Simulation summary

rhombohedral CuInO6Sn2 (space group R3), +2% uniaxial strain along [11-20] by vdW-DF-cx (remark: doubtful: the average over energy may be far from the value at the Fermi level itself, and can even change the other way) => density of states within about 0.2 eV of the Fermi level 0.702 states/eV per atom
HgZn3SSe3 (space group Cm), -1.2% biaxial strain in the (001) plane by HSE06 => calculated band gap 1.58 eV
cubic FePtTaTi (space group F-43m) by r2SCAN => elastic constant C12 175.3 GPa, elastic constant C44 64.52 GPa, largest spin moment on one atom 2.210 μB, Poisson's ratio (Hill average) 0.383, longitudinal speed of sound in a polycrystal 4.528 km/s, transverse speed of sound in a polycrystal 1.975 km/s
anatase titania, +1% biaxial strain in the (001) plane by r2SCAN => energy relative to the unstrained cell 2.250 meV/atom, mean in-plane stress, positive in tension 3.035 GPa
monoclinic S3SeVZr (space group Pm), -0.75% uniaxial strain along [010] by MS-B86bl => net magnetic moment 0.17 μB per atom
AgAu2InSn2 (space group P-4m2) by SevenNet-0 (machine-learned potential) (remark: without LO-TO splitting) => highest zone-center phonon frequency 125 cm⁻¹
cubic CdPtRhSc (space group F-43m) by HSE06 => density of states within about 0.2 eV of the Fermi level 0.433 states/eV per atom, mean Fermi velocity 4.593 10⁵ m/s, elastic constant C11 143.8 GPa, elastic constant C12 160.1 GPa, elastic constant C44 82.25 GPa
MnB4 (space group Pnnm), +2.25% uniaxial strain along [100], other dimensions held by PBEsol => density of states within about 0.2 eV of the Fermi level 0.205 states/eV per atom, spin polarisation near the Fermi level -9.56 %, largest spin moment on one atom 0.532 μB, energy relative to the unstrained cell 5.167 meV/atom, uniaxial stress, positive in tension 11.50 GPa
cubic C4CoLiO4 (space group P-43m), at 8 GPa by HSE06 => volume 14.9 Å³ per atom
MgTa3Fe8 (space group R3m) by r2SCAN => calculated band gap 0.00 eV
orthorhombic BrI3Sn (space group Pmn21) by rev-vdW-DF2 => volume 43.5 Å³ per atom
orthorhombic Hf2PPd (space group Cmcm) by PBEsol+DMFT => largest lasting moment of a d shell in the paramagnet 0.000 μB, largest instantaneous moment of a d shell 0.795 μB, mass enhancement of the quasiparticles 1.005
hexagonal Mo2S8TaTi (space group P-6m2) by r²SCAN+D3(BJ) => volume 18.6 Å³ per atom
orthorhombic calcium zirconium oxide by B3PW91 => calculated smallest direct gap 5.963 eV
orthorhombic Ba2HfOS3 (space group Immm), +1% biaxial strain in the (001) plane by HSE06 => lattice constant a 4.156 Å, lattice constant b 5.075 Å, lattice constant c 16.15 Å, density 5.513 g/cm³, mean distance to the nearest neighbour 2.589 Å, shortest distance from O to its first shell of neighbours 2.078 Å
NbNi2 (space group Fd-3m) by r2SCAN => bulk modulus 227 GPa
orthorhombic ordered Sn0.5Si3.5C (space group Imm2) by PET-OMat-S (machine-learned potential) => volume 15.9 Å³ per atom
triclinic As2CuO6 (space group P-1), -1.6% uniaxial strain along [010] by rev-vdW-DF2 => volume 13.8 Å³ per atom
tetragonal BGaIn2N4 (space group I-42m) by PBEsol => volume 11.5 Å³ per atom
orthorhombic AlCuSSe (space group I212121), +3% biaxial strain in the (010) plane, other dimensions held by GLLB-SC => calculated smallest direct gap 2.848 eV
trigonal N3Ta2W (space group P3), -4.5% biaxial strain in the (0001) plane, other dimensions held by PET-OMAD-S (machine-learned potential) => energy relative to the unstrained cell 116.2 meV/atom, mean in-plane stress, positive in tension -41.52 GPa
Pb8S5Se3 (space group C2/m), C2/m order with 46% unlike pairs by r2SCAN => volume 27.7 Å³ per atom
zinc silicate-V, -1.2% biaxial strain in the (100) plane by PBEsol => volume 9.8 Å³ per atom [lab value: unstrained Zn2SiO4 (Imma): volume = 9.90 Å³/atom (diffraction)]
trigonal Br3Cs2I3Mo (space group P-3m1), -2% biaxial strain in the (0001) plane by PET-OMat-S (machine-learned potential) => energy relative to the unstrained cell 2.585 meV/atom, mean in-plane stress, positive in tension -0.518 GPa
monoclinic La3O6Sc2Y (space group C2/m), -0.5% uniaxial strain along [001] by r2SCAN => lattice constant a 6.648 Å, lattice constant b 11.53 Å, lattice constant c 6.612 Å, density 4.798 g/cm³, mean distance to the nearest neighbour 2.150 Å, shortest distance from Y to its first shell of neighbours 2.138 Å
rhombohedral AgI3 (space group R-3m), at 1.5 GPa by MS0 => volume 37.0 Å³ per atom
MnRh2Ni6 (space group C2/m) by PBEsol => density of states within about 0.2 eV of the Fermi level 1.654 states/eV per atom, spin polarisation near the Fermi level -3.36 %, largest spin moment on one atom 2.646 μB
Au2Ag3 (space group Immm) by r2SCAN => density of states within about 0.2 eV of the Fermi level 0.236 states/eV per atom
CoRuAl (space group I4mm) by MACE-MPA-0 (machine-learned potential) => shear modulus (Hill average) 79.49 GPa, Young's modulus (Hill average) 203.4 GPa, elastic constant C11 238.9 GPa, elastic constant C12 80.28 GPa, elastic constant C13 138.9 GPa, elastic constant C33 188.1 GPa
rhombohedral I6Li2Te (space group R-3) by HSE06+D3 => mean electron effective mass 1.23 electron masses
orthorhombic Re3TaTi (space group Fmm2), -3.6% biaxial strain in the (001) plane, other dimensions held by PBEsol => density of states within about 0.2 eV of the Fermi level 0.580 states/eV per atom, energy relative to the unstrained cell 91.65 meV/atom, mean in-plane stress, positive in tension -29.24 GPa
Cs2KCrBrCl5 (space group I4mm) by r2SCAN => density 3.270 g/cm³, mean distance to the nearest neighbour 2.719 Å, lattice constant a 7.549 Å, lattice constant c 10.94 Å, mean distance from the Cr site to its 6 nearest neighbours 2.384 Å